Calculated properties

Cd2HgTe3 (P3m1) / Stillinger-Weber (force field) / V/N 33.9 Å³/atom
InAl4AsPSb3 (P1) / MS1 / V/N 27.2 Å³/atom
Pt5Ag3 (R-3m) / r²SCAN / V/N 15.8 Å³/atom
RbMnAs (P4/nmm) / BEEF-vdW (remark: doubtful: this method may have relaxed the cell to another structure than the given one) / V/N 33.1 Å³/atom [observed: volume 26.02 Å³/atom (diffraction)]
NaSrPbNbO6 (F-43m) / r²SCAN / V/N 13.7 Å³/atom
Ni2TaAl (P4/mmm) / PET-OMat-S (machine-learned potential) / V/N 13.1 Å³/atom
C18H10F3NO6S4 (P-1), under 2 GPa pressure / HSE06+D3(BJ) (remark: doubtful: the cell isn't fully relaxed) / V/N 10.4 Å³/atom [observed: C18H10F3NO6S4 (P-1) at ambient pressure: volume 11.74 Å³/atom (300 K, diffraction)]
Fe3CoPdMn (P3m1) / r²SCAN / V/N 12.8 Å³/atom
MgNiSn2O6 (R3), ferromagnetic / PBEsol / V/N 11.2 Å³/atom
MgCdHg2Se4 (P-1) / r²SCAN / V/N 26.9 Å³/atom
BiO2 (I4_1/amd) / r²SCAN / V/N 17.6 Å³/atom [observed: BiO2 (P21/m): volume 23.80 Å³/atom (298 K, diffraction)]
Y5Sc3Sb8 (R-3m) / r²SCAN / V/N 28.3 Å³/atom
gamma′-TiCo3, (110)-plane biaxial strain: +3% / PET-OMat-S (machine-learned potential) / V/N 11.9 Å³/atom [observed: unstrained TiCo3 (Pm-3m): volume 11.38 Å³/atom (diffraction)]
Fe2Mn3Pt2Ni (Pmm2), (001)-plane biaxial strain: +1.5% / PBEsol / V/N 12.3 Å³/atom
Au6ZnGa (Cmmm) / PBEsol / V/N 16.6 Å³/atom
NbFe2 (Fd-3m), spin-paired calculation / PBEsol / V/N 12.3 Å³/atom